Computed values

* ScTaC₂ (R-3m, rhombohedral), neutral tantalum vacancy, relative to the pure elements, supercell of 28 atoms: optB88-vdW (remark: doubtful: it includes the strain energy of another functional's geometry) formation energy E_f 9.0 eV
* ordered Si₀.₅Sn₀.₅(110) (F-43m, cubic), H-terminated 4.3 Å slab: GLLB-SC calculated energy band gap 3.0 eV
* KBa₂Nb₃O₉ (P-3m1, trigonal), tungsten dopant on a niobium site (site 2 of 2), doped with 16.7% tungsten: DFT (PBE) electronic DOS in a window of about ±0.4 eV centered on the Fermi energy 0.219 states/eV per atom
* MgZn5S6 (P3m1), Ga substituting for Zn (site 4 of 5), 6.67% Ga: DFT (PBEsol) (remark: doubtful: the moment doesn't fit the electron count, so bands are partly filled on this k-mesh) calculated maximum bandgap in the neighbourhood of the Fermi energy 1.769 eV, calculated HOMO-LUMO gap 0.000 eV
* AgF (silver fluoride) (I4/mmm, tetragonal): DFT (PBEsol) electronic DOS in a window of about ±0.4 eV centered on the Fermi energy 0.184 states/eV per atom
* Ba₂BiTaO₆ (C2/m, monoclinic): r2SCAN meta-GGA minimum nearest-neighbour distance 1.999 Å
* ZrO2 (Pca21), (100) surface, 13.3 Å film: HSE06 hybrid DFT ionization potential (IP) 8.3 eV
* ordered PbS₀.₈Se₀.₂ (Immm, orthorhombic): PET-OMat-S (machine-learned potential) (remark: without LO-TO splitting) top zone-centre optical mode 216 1/cm
* HfZrO4 (Pmmn), (100) surface, 5.3 Å film: SevenNet-l3i5 (machine-learned potential) surface energy γ 1.6 J/m²
* wurtzite silicon carbide(10-10), H-terminated 10.7 Å slab: HSE06@PBE ionization potential (IP) 5.5 eV
* Fe₂PtPd(110) (Pmmm, orthorhombic), 4.3 Å thick: DFT (PBEsol) average nearest-neighbour interatomic distance 2.505 Å, film thickness t from the outermost nuclear positions 2.284 Å, minimum nearest-neighbour distance 2.460 Å
* Ba₂N (dibarium nitride) (R-3m, rhombohedral), (11-20) face, 9.8 Å thick: r2SCAN meta-GGA electronic DOS in a window of about ±0.2 eV centered on the Fermi energy 0.404 states/eV per atom
* PtPdSi(100) (I-4m2, tetragonal), 4.1 Å thick: DFT (PBE) (remark: doubtful) electronic DOS in a window of about ±0.2 eV centered on the Fermi energy 0.428 states/eV per atom
* TiWTa₄Al₁₈ (Cmmm, orthorhombic), neutral aluminum vacancy (next to 8 Al, 2 Ta, 1 Ti and 1 W), relative to the pure elements, supercell of 48 atoms: r2SCAN meta-GGA (remark: doubtful: it includes the strain energy of another functional's geometry) formation energy E_f 2.4 eV
* PtAl (P4/mmm, tetragonal): DFT-LDA (remark: doubtful: it includes the strain energy of another functional's geometry) ΔEf -0.9 eV per atom [measured: PtAl (P213): formation enthalpy -47.95 kcal/mol, or -1.04 eV/atom (298 K)]
* H₂Al₂SO₃, neutral oxygen vacancy (site 3 of 3) in a sheet, relative to the pure elements, supercell of 32 atoms: DFT (PBEsol) formation energy E_f 4.4 eV
* ReTcO₆ (P4/mmm, tetragonal), neutral technetium vacancy, relative to the pure elements, supercell of 32 atoms: MACE-MPA-0 (machine-learned potential) formation energy E_f 9.3 eV
* NbWSe3Te (P3m1), Bi substituting for Nb, 1 in 4: PBE+D3(BJ) substitution energy 3.5 eV
* monoclinic InSe (C2/m): HSE06@PBE calculated energy band gap 1.6 eV [measured: InSe (γ, R3m): band gap 1.29 eV]
* In₄Ga₂P₃As₃ (P3m1, trigonal): DFT (PBEsol) (remark: doubtful) elastic stiffness constant C44 28.43 GPa, Poisson's ratio from the Hill-averaged bulk and shear moduli 0.301, empirically estimated Vickers hardness 4.234 GPa
* ZrTiP₂Cl₂ (Pm, monoclinic): r2SCAN+D3(BJ) ΔEf -1.3 eV per atom
* tetragonal CuZr₂: EAM (force field) average volume per atom 20 Å^3/atom [measured: volume 19.33 Å³/atom (diffraction)]
* ordered Sn₀.₂₅Si₀.₇₅(100) (Pmn2₁, orthorhombic), H-terminated 10.1 Å slab: GLLB-SC calculated energy band gap 1.6 eV
* YInN₂ (P4/nmm, tetragonal), silicon dopant on an indium site, substituted fraction x = 1/8: DFT (PBE) (remark: doubtful) calculated maximum bandgap in the neighbourhood of the Fermi energy 0.601 eV
* NbAs₂ (niobium diarsenide) (I4/mmm, tetragonal), (110) face, 12.0 Å thick: DFT (PBEsol) average nearest-neighbour interatomic distance 2.653 Å, film thickness t from the outermost nuclear positions 9.836 Å, minimum nearest-neighbour distance 2.567 Å
* Pt5S3Se7 (P3m1), Bi substituting for Se (site 6 of 7), 1 in 21: PET-OMAD-S (machine-learned potential) (remark: doubtful: it includes the strain energy of another functional's geometry) substitution energy 0.4 eV
* GeSi₃H, two-dimensional structure, Br-terminated in place of the outermost H: r2SCAN meta-GGA ionization potential (IP) 5.5 eV
* NbMo₂ (P-3m1, trigonal), tin dopant on a niobium site, biaxially strained by +2.4% in the (0001) plane ({111} in cubic notation), 25% replaced by tin: DFT (PBEsol) electronic DOS in a window of about ±0.4 eV centered on the Fermi energy 0.626 states/eV per atom
* Ta₃Mo₃N₄(110) (P4mm, tetragonal), 6.5 Å thick: DFT (PBE) work function Φ 3.6 eV
* YAg₃AuIn (R3m, rhombohedral): DFT (PBEsol) (remark: doubtful: it includes the strain energy of another functional's geometry) ΔH_mix relative to YAg₄In (F-43m) and YAu₄In (F-43m) -22.22 meV/atom
* O3-type NaCrS2 (R-3m), (11-20) surface, 7.1 Å film: BLYP highest spin magnetic moment among all atomic sites 2.933 μB
* MoSeTe (R3m, rhombohedral), two-dimensional structure, 3 monolayers: r2SCAN meta-GGA (remark: doubtful) conduction band minimum below the vacuum level 5.5 eV